First-principles data

r2SCAN+D3(BJ) predicts that C24H20O4 [P21/c] (at p = 4 GPa) has a lattice constant a of 11.19 Å, a lattice constant b of 4.546 Å, a c lattice constant of 17.36 Å, a density ρ of 1.698 g/cm3, a nearest-neighbor distance averaged over all atoms of 1.155 Å and a shortest bond length from O to its first coordination sphere of 1.234 Å. Experimentally, C24H20O4 (P21/c) has a = 9.172, b = 6.048, c = 9.545 Å (290 K, synchrotron powder XRD, on the paper's own axes). PBEsol gives L10 FeNi [P4/mmm] a lattice constant a of 2.466 Å, a c lattice constant of 3.533 Å, a density ρ of 8.852 g/cm3, a nearest-neighbor distance averaged over all atoms of 2.466 Å, a shortest bond length from Fe to its first coordination sphere of 2.466 Å and a distance from Fe to its farthest first-shell neighbor of 2.482 Å. Experimentally, FeNi (P4/mmm) has a = 2.533, c = 3.582 Å (tetrataenite, tetraauricupride type, primitive tetragonal cell, Z=1). Experimentally, FeNi (tetrataenite, P4/mmm) has a density of 8.28 g/cm³. r2SCAN gives W6PtRh [P4/mmm] (at p = 3 GPa) a lattice constant a of 3.949 Å, a c lattice constant of 7.897 Å, a density ρ of 18.89 g/cm3, a nearest-neighbor distance averaged over all atoms of 2.785 Å, a shortest bond length from Pt to its first coordination sphere of 2.793 Å and a distance from Pt to its farthest first-shell neighbor of 2.802 Å. PBEsol gives Au2InBi2 [P21/m] (-1.6% biaxial strain in the (100) plane) a lattice constant a of 5.928 Å, a lattice constant b of 4.443 Å, a c lattice constant of 9.647 Å, a density ρ of 12.12 g/cm3, a nearest-neighbor distance averaged over all atoms of 2.807 Å and a shortest bond length from Au to its first coordination sphere of 2.757 Å. r2SCAN gives Ag2InF5 [Cmcm] ((010)-plane biaxial strain: +0.5%) a lattice constant a of 4.253 Å, a lattice constant b of 12.53 Å, a c lattice constant of 10.43 Å, a density ρ of 5.087 g/cm3, a nearest-neighbor distance averaged over all atoms of 2.133 Å and a shortest bond length from F to its first coordination sphere of 2.042 Å. r2SCAN+D3(BJ) predicts that HfTe2 [P63mc] ((0001)-plane biaxial strain: +1.6%) has a lattice constant a of 4.033 Å, a c lattice constant of 13.62 Å, a density ρ of 7.509 g/cm3, a nearest-neighbor distance averaged over all atoms of 2.890 Å, a shortest bond length from Hf to its first coordination sphere of 2.888 Å and a distance from Hf to its farthest first-shell neighbor of 2.894 Å. r2SCAN gives La2Sc2HfZrPt4 [C222] a lattice constant a of 6.476 Å, a lattice constant b of 10.98 Å, a c lattice constant of 6.478 Å, a density ρ of 10.23 g/cm3 and a nearest-neighbor distance averaged over all atoms of 2.837 Å. r2SCAN gives Sc2Al3SiGe [P-1] ((001)-plane biaxial strain: +1.5%) a lattice constant a of 5.300 Å, a lattice constant b of 7.644 Å, a c lattice constant of 7.550 Å, a density ρ of 3.650 g/cm3, a nearest-neighbor distance averaged over all atoms of 2.592 Å and a shortest bond length from Ge to its first coordination sphere of 2.411 Å.